Computed values

orthorhombic Zn2BeO3 (space group Imm2) by HSE06 => volume 10.0 Å³/atom
orthorhombic PrPdGeSi (space group Cmcm) by r²SCAN, for the best-conducting or the mean polarisation => Epl of the lowest plasmon mode (best-conducting or average polarization) 13.33 eV
monoclinic Fe2Al9 (space group P21/c), (111) slab by r²SCAN => γ_surf 1.31 J m⁻²
Li3BiS3 (space group R-3) by HSE06 => calculated energy band gap 3.16 eV
orthorhombic SrZrO3 (strontium zirconium oxide) (space group Cmcm) by HSE06 => ε_inf 4.01, lowest optical phonon frequency at Γ -82 cm-1, maximum zone-center phonon frequency with LO-TO splitting 810 cm-1
chromium orthovanadate-III by r²SCAN+U => volume 11.5 Å³/atom; vs measured: volume = 11.38 Å³/atom (diffraction)
GeAsSe (space group Pnna) by HSE06, with r²SCAN's spin-orbit correction => calculated photodiode band gap 1.94 eV
monoclinic Li2Mg3Ti6O16 (space group P21) by r²SCAN => volume 10.9 Å³/atom
monoclinic Sc3ReO (space group C2/m) by Ziman's formula (on r²SCAN's electron-phonon coupling, with PBEsol's spin-orbit correction) => phonon-limited TCR at 300 K (r2SCAN, including any SOC correction) 0.392 % per K
hexagonal CaPdIn (space group P-62m) by r²SCAN+rVV10 => ρ_calc 6.52 g/cc, energy relative to competing phases 23 meV atom⁻¹, cohesive energy (E_coh) 3.84 eV atom⁻¹, electronic DOS g(EF) 0.60 per eV per atom
La2InBi4 (space group P-4m2) by r²SCAN+rVV10, from the optical spectrum => ωp,intra 4.11 eV
rhombohedral Rb2BaCr2O8 (space group R-3m) by r²SCAN+U => formation enthalpy -2.29 eV atom⁻¹